Calculated properties

DFT-PBEsol run on Sc2CuAgO4 (space group C2/m) finished: enthalpy of formation = -2.37 eV atom⁻¹
hybrid DFT (HSE06) run on CaPtAuAl2 (space group P4/nmm) (remark: doubtful: it includes the strain energy of another functional's geometry) finished: enthalpy of formation = -0.88 eV atom⁻¹
PET-OMat-S (machine-learned potential) run on Pd5Pt3Te12 (space group Pm) finished: enthalpy of formation = -0.34 eV atom⁻¹
PET-OMat-S (machine-learned potential) run on roquesite (CuInS2) finished: enthalpy of formation = -0.49 eV atom⁻¹ [measured: formation enthalpy -221.7 kJ/mol, or -0.5744 eV/atom]
PET-OMat-S (machine-learned potential) run on Zr4Nb4Ni (space group I4/mmm) finished: enthalpy of formation = 0.11 eV atom⁻¹
r²SCAN+SOC run on Sc2SiSe (space group R-3m) finished: enthalpy of formation = -1.34 eV atom⁻¹
DFT (LDA) run on ScNb2Si2 (space group P4/mbm) (remark: doubtful: it includes the strain energy of another functional's geometry) finished: enthalpy of formation = -0.77 eV atom⁻¹
DFT (r2SCAN) run on Ta2AlC (space group R3m) finished: enthalpy of formation = -0.61 eV atom⁻¹
AM05 run on Ir4Ru5 (space group I4/mmm) (remark: doubtful: it includes the strain energy of another functional's geometry) finished: enthalpy of formation = -0.01 eV atom⁻¹
hybrid DFT (HSE06) run on BaY2NiO5 (space group Immm) (remark: not the ground state) finished: enthalpy of formation = -2.98 eV atom⁻¹
DFT (r2SCAN) run on KNaGdTaO5 (space group P4/nmm) finished: enthalpy of formation = -2.97 eV atom⁻¹
hybrid DFT (HSE06) run on Nb5Ru6Pd (space group Immm) (remark: doubtful: it includes the strain energy of another functional's geometry) finished: enthalpy of formation = -0.40 eV atom⁻¹
hybrid DFT (HSE06) run on Co3PdNi2 (space group P3m1) (remark: doubtful: it includes the strain energy of another functional's geometry) finished: enthalpy of formation = -0.01 eV atom⁻¹
hybrid DFT (HSE06) run on Hf5TaFe4 (space group P4/mmm) (remark: doubtful: it includes the strain energy of another functional's geometry) finished: enthalpy of formation = 0.12 eV atom⁻¹
DFT-PBEsol run on YGa4 (space group Imma) finished: enthalpy of formation = -0.47 eV atom⁻¹
PET-OMat-S (machine-learned potential) run on NiPdSn8 (space group C222) finished: enthalpy of formation = -0.18 eV atom⁻¹
r²SCAN+SOC run on Y3AlN (space group Cmcm) (remark: doubtful: it includes the strain energy of another functional's geometry) finished: enthalpy of formation = -0.97 eV atom⁻¹
DFT-PBEsol run on WSe3O12 (space group C2) finished: enthalpy of formation = -0.71 eV atom⁻¹
revTPSS run on FeCo9 (space group P-6m2) (remark: doubtful: it includes the strain energy of another functional's geometry) finished: enthalpy of formation = 0.03 eV atom⁻¹
BEEF-vdW run on Nb3Ru4Al (space group P4/mmm) (remark: doubtful: it includes the strain energy of another functional's geometry) finished: enthalpy of formation = -0.39 eV atom⁻¹
DFT-PBEsol run on Mo3Ru2Ni (space group P-6m2) finished: enthalpy of formation = 0.09 eV atom⁻¹
DFT-PBEsol run on Y2Au2Sn (space group P4_2/mnm) finished: enthalpy of formation = -0.91 eV atom⁻¹
r²SCAN+rVV10 run on La2Fe2CoPtB4 (space group C222) finished: enthalpy of formation = -0.40 eV atom⁻¹
DFT (r2SCAN) run on Zr2Mn3Ge4 (space group Fmmm) (remark: doubtful: it includes the strain energy of another functional's geometry) finished: enthalpy of formation = -0.41 eV atom⁻¹
r²SCAN+SOC run on PtZn3 (space group Pmmn) (remark: doubtful: it includes the strain energy of another functional's geometry) finished: enthalpy of formation = -0.40 eV atom⁻¹
rev-vdW-DF2 run on BaSrPdGa (space group R3m) (remark: doubtful: it includes the strain energy of another functional's geometry) finished: enthalpy of formation = -0.52 eV atom⁻¹
hybrid DFT (HSE06) run on Ta2VO6 (space group C2/m) finished: enthalpy of formation = -2.85 eV atom⁻¹
vdW-DF3-opt1 run on Zn3CdHg2S6 (space group P1) (remark: doubtful: it includes the strain energy of another functional's geometry) finished: enthalpy of formation = -0.64 eV atom⁻¹
rev-vdW-DF2 run on ordered W0.5Mo0.5O3 (space group Pm) finished: enthalpy of formation = -2.15 eV atom⁻¹
MACE-MPA-0 (machine-learned potential) run on ilmenite-type SnTiO3, sheet, layer count 1 (remark: doubtful: it includes the strain energy of another functional's geometry) finished: enthalpy of formation = -2.48 eV atom⁻¹
DFT (LDA) run on ordered Mg2In2.5Ga0.5 (space group P4/mmm) (remark: doubtful: it includes the strain energy of another functional's geometry) finished: enthalpy of formation = -0.08 eV atom⁻¹
PET-OMAD-S (machine-learned potential) run on Mg2ZnSi (space group Amm2) finished: enthalpy of formation = -0.08 eV atom⁻¹